First-principles data

When a 2D form of W3MoS8 is calculated with GGA-PBEsol, the EA is 3.96 eV.

We ran rVV10 on a 2D form of MoSSe (P-3m1) (2L) and found that its EA is 4.74 eV.

As measured, GeSe (Pnma) has an electron affinity of 4.27 eV (ionisation energy less the band gap). We ran LDA on a 2D form of α-GeSe (Pnma) (2L) and found that its EA is 3.83 eV.

We ran GGA-PBEsol on the (110) surface of Mg2SnZnO4 (I4mm) (8.7 Å film) and found that its EA is 2.99 eV.

We ran GGA-PBE on the (001) surface of WMnO4 (P2/c) (film 7.5 angstroms in thickness) and found that its EA is 4.22 eV.

When a 2D form of SnZrHfSe6 is calculated with GGA-PBE, the EA is 5.66 eV.

Experimentally, TiO2 (anatase, I41/amd) has an electron affinity of 4.2 eV. We ran RPBE on the (110) surface of anatase TiO2 (I41/amd) (film 12.0 angstroms in thickness) and found that its EA is 4.31 eV.

When the (100) surface of Al2SeS (Pmn21) (7.5 Å film) is calculated with r²SCAN, the EA is 4.38 eV.

When a 2D form of α-PtO2 (P-3m1) (2L) is calculated with LDA, the EA is 5.55 eV.

When a sheet of BiSbS3 (P21/m) (2 layers) is calculated with r²SCAN, the EA is 5.11 eV.

We ran GGA-PBEsol on the (001) surface of CaSeO4 (I41/a) (film 11.6 angstroms in thickness) and found that its EA is 4.12 eV.

We ran HSE on a 2D form of GeSSe (P3m1) (2L) (remark: doubtful: the step to a band edge, which was taken from another method's bands, may not hold here) and found that its EA is 5.90 eV.

We ran r²SCAN on a 2D form of Sn2GeSe6 and found that its EA is 5.48 eV.

We ran r²SCAN+D3(BJ) on the (100) surface of Zn5S4Te (I-4m2) (film 5.9 angstroms in thickness) (remark: doubtful: the cells may differ in a second way, such as a distortion that only some of them made, so their differences needn't come from the stated change) and found that its EA is 3.55 eV.

When the (11-20) surface of AlGaNP (P3m1) (film 6.9 angstroms in thickness) is calculated with GGA-PBEsol, the EA is 3.76 eV.

When the (001) surface of ZrGeO4 (I41/a) (film 7.9 angstroms in thickness) is calculated with GGA-PBEsol, the EA is 3.73 eV.

When the (100) surface of AlGa2As3 (I-4m2) (film 10.2 angstroms in thickness) is calculated with GGA-PBE, the EA is 4.22 eV.

We ran rVV10 on a (10-10)-cut slab of InSb (thickness ~12 Å, As replacing the outermost Sb atoms) and found that its EA is 4.42 eV.

We ran GGA-PBEsol on the (111) surface of α-Sn (H-terminated 7.5 Å slab) and found that its EA is 4.38 eV.

When a (001)-cut slab of HfO2 (thickness ~8 Å, Ti replacing the outermost Hf atoms) is calculated with GGA-PBE, the EA is 4.06 eV.

We ran HSEsol on a 2D form of Sn3PbO4 (Amm2) (2L) (remark: doubtful) and found that its EA is 3.88 eV.

We ran r²SCAN on the (10-10) surface of 2H-SiGe (H-terminated 16.9 Å slab) and found that its EA is 3.58 eV.

When the (10-10) surface of Al6SbP2As3 (P31m) (film 6.0 angstroms in thickness) is calculated with GGA-PBE, the EA is 4.43 eV.

When a 2D form of Sn3SSe5 is calculated with r²SCAN (remark: doubtful), the EA is 5.18 eV.

We ran HSE on the (11-20) surface of GaAl4P3Sb2 (R3m) (8.1 Å film) and found that its EA is 4.04 eV.

Experiment gives MoS2 (P63/mmc) an electron affinity of 4 eV. When a sheet of 3R-MoS2 (R3m) (1 layer) is calculated with r²SCAN+rVV10, the EA is 4.23 eV.

We ran HSE03 on the (100) surface of monoclinic NiNaO2 (film 10.0 angstroms in thickness) (remark: doubtful: this k-mesh is coarse for a metal) and found that its EA is 5.34 eV.

When the (11-20) surface of BiNaS2 (R-3m) (film 12.0 angstroms in thickness) is calculated with PBE+D3(BJ), the EA is 3.11 eV.

When a (10-10)-cut slab of GaAs (thickness ~10 Å, Sb replacing the outermost As atoms) is calculated with GGA-PBE, the EA is 3.82 eV.

We ran HSE03 on the (001) surface of GeSiO4 (P2/c) (film 9.3 angstroms in thickness) and found that its EA is 3.89 eV.

We ran r²SCAN on the (010) surface of Ga2InAs3 (Cmc21) (film 3.5 angstroms in thickness) and found that its EA is 3.43 eV.

We ran r²SCAN on the (11-20) surface of Cu2InAlO4 (R-3m) (6.1 Å film) and found that its EA is 4.05 eV.